DFT results

Task: estimate the SevenNet-0 (machine-learned potential) result for orthorhombic Ca2RuO4 [#64].
Answer: volume 12.8 Å³/atom
In the lab, Ca2RuO4 (Pbca) shows a volume of 12.69 Å³/atom (diffraction).

Task: estimate the GGA-PBE result for rhombohedral ordered Mg0.25Zn0.75O [#160] (-0.5% biaxial strain in the (10-10) plane).
Answer: volume 12.3 Å³/atom

Task: estimate the EAM (force field) result for WMo [Cmme] (+1% biaxial strain in the (100) plane).
Answer: volume 16.0 Å³/atom

Q: What does rSCAN give for NdAu2Sn2 [I4/mmm]?
A: The volume is 24.5 Å³/atom.

Q: What does PET-OMat-S (machine-learned potential) give for monoclinic ScInAl2N4 [#6] (+3.6% uniaxial strain along [010])?
A: The volume is 12.9 Å³/atom.

Task: estimate the GGA-PBE result for rhombohedral Cr5Co10In4Bi [#166].
Answer: volume 13.6 Å³/atom

Q: What does PET-OMat-S (machine-learned potential) give for tetragonal ordered K0.5Na1.5Ga3 [#107] (at 4.5 GPa)?
A: The volume is 22.3 Å³/atom.

Task: estimate the PET-OMAD-S+D3(BJ) (machine-learned potential) result for cubic ordered AlSb0.5As0.5 [#216].
Answer: volume 25.1 Å³/atom

Q: What does MACE-MPA-0 (machine-learned potential) give for tetragonal Ga5AlAs6 [#115] (at 6 GPa)?
A: The volume is 21.9 Å³/atom.

Q: What does SevenNet-l3i5+D3(BJ) (machine-learned potential) give for tetragonal TaVO5 [#107]?
A: The volume is 17.5 Å³/atom.
As measured, TaVO5 (Pnma) has a volume of 16.19 Å³/atom (diffraction).

Task: estimate the r²SCAN result for rhombohedral CoNiSi4 [#166].
Answer: volume 12.6 Å³/atom

Task: estimate the LDA result for hexagonal GeSb4Te7 (-2.4% biaxial strain in the (0001) plane).
Answer: volume 29.6 Å³/atom

Task: estimate the GGA-PBEsol result for cubic Sr2HfFeO6 [#225] (-0.8% biaxial strain in the (001) plane).
Answer: volume 11.8 Å³/atom

Task: estimate the GGA-PBEsol result for tetragonal Sr2HfRuO6 [#87].
Answer: volume 12.6 Å³/atom

Q: What does r2SCAN+rVV10 give for rhombohedral InGaZnO4 [#160] (-1.6% biaxial strain in the (0001) plane)?
A: The volume is 11.4 Å³/atom.

Q: What does PET-OMat-S (machine-learned potential) give for rock-salt RbCl [Fm-3m]?
A: The volume is 37.6 Å³/atom.
In experiments on it, the volume is 35.60 Å³/atom (diffraction).

Task: estimate the SevenNet-0 (machine-learned potential) result for Ag2CuGa [P4/mmm] (at 16 GPa).
Answer: volume 14.2 Å³/atom

Q: What does GGA-PBE give for tetragonal ordered Ga0.8Al0.2N [#119] (-1.5% biaxial strain in the (100) plane)?
A: The volume is 11.3 Å³/atom.

Task: estimate the PBE+D3 result for trigonal ordered GaSe0.75S0.25 [#156].
Answer: volume 24.7 Å³/atom

Task: estimate the GGA-PBEsol result for rhombohedral Mg3Al2O6 [#160] (at 8 GPa).
Answer: volume 10.0 Å³/atom

Task: estimate the GGA-PBEsol result for tetragonal YScB2N4 [#123].
Answer: volume 10.7 Å³/atom

Q: What does MACE-MPA-0 (machine-learned potential) give for tetragonal YSc3AlN5 [#107]?
A: The volume is 11.8 Å³/atom.

Task: estimate the r²SCAN result for gamma-Si3N4 [Fd-3m] (-0.75% biaxial strain in the (001) plane).
Answer: volume 8.2 Å³/atom
When unstrained Si3N4 (P63/m) is measured, the volume is 10.40 Å³/atom (295 K, diffraction).

Q: What does optB88-vdW give for hexagonal IrCuAl6 [#187] (at 6 GPa)?
A: The volume is 15.0 Å³/atom.

Task: estimate the r²SCAN result for hexagonal LaHg2 [#191] (-3% biaxial strain in the (0001) plane).
Answer: volume 26.3 Å³/atom
In experiments on unstrained LaHg2 (P6/mmm), the volume is 25.83 Å³/atom (diffraction).

Q: What does GGA-PBE give for orthorhombic Ru11Pt [#25] (-0.75% uniaxial strain along [100])?
A: The volume is 13.8 Å³/atom.

Q: What does PBE+D3(BJ) give for orthorhombic AlOCl [#59] (-2% uniaxial strain along [100])?
A: The volume is 14.8 Å³/atom.
In the lab, unstrained AlOCl (Pmmn) shows a volume of 16.71 Å³/atom (diffraction).

Q: What does GGA-PBEsol give for monoclinic VWSi4 [#12]?
A: The volume is 12.9 Å³/atom.

Q: What does GGA-PBEsol give for MgZnSe2 [P3m1] (+1.6% biaxial strain in the (0001) plane)?
A: The volume is 24.7 Å³/atom.

Q: What does SevenNet-0 (machine-learned potential) give for AlB2-type NbB2 [#191]?
A: The volume is 9.4 Å³/atom.

Q: What does SevenNet-l3i5 (machine-learned potential) give for tetragonal Hf2SnSiO8 [#119] (+2% biaxial strain in the (001) plane)?
A: The volume is 12.5 Å³/atom.

Task: estimate the GGA-PBE result for Ag [Fm-3m].
Answer: volume 17.8 Å³/atom
Measurements on it find a volume of 16.87 Å³/atom (diffraction).